Simulation summary

r²SCAN predicts that Na<sub>2</sub>Cd(SeO<sub>4</sub>)<sub>2</sub>·2H<sub>2</sub>O in P2<sub>1</sub>/c has a volume of 12 Å³/atom. In experiments on it, the volume is 11.71 Å³/atom (diffraction).
r²SCAN+U gives Li<sub>2</sub>CeAmMo<sub>4</sub>O<sub>16</sub> in P-4 a volume of 13 Å³/atom.
r²SCAN+rVV10 predicts that K<sub>2</sub>NaUTe<sub>4</sub> in P2/m has a volume of 36 Å³/atom.
r²SCAN predicts that Au<sub>3</sub>Ge<sub>2</sub> in Cmcm has a volume of 19 Å³/atom.
r²SCAN+rVV10 gives Rb3ScCl6 in Fm-3m a volume of 33 Å³/atom. Experimentally, it has a volume of 30.52 Å³/atom (293 K, diffraction).
r²SCAN gives Y<sub>3</sub>CS<sub>2</sub> in Immm a volume of 20 Å³/atom.
r²SCAN+U+rVV10 gives VRe<sub>2</sub>O<sub>9</sub> in Cmc2<sub>1</sub> a volume of 15 Å³/atom. Measurements on it find a volume of 15.43 Å³/atom (293 K, diffraction).
r²SCAN predicts that La<sub>8</sub>Si<sub>5</sub>Sb in I-4 has a volume of 30 Å³/atom.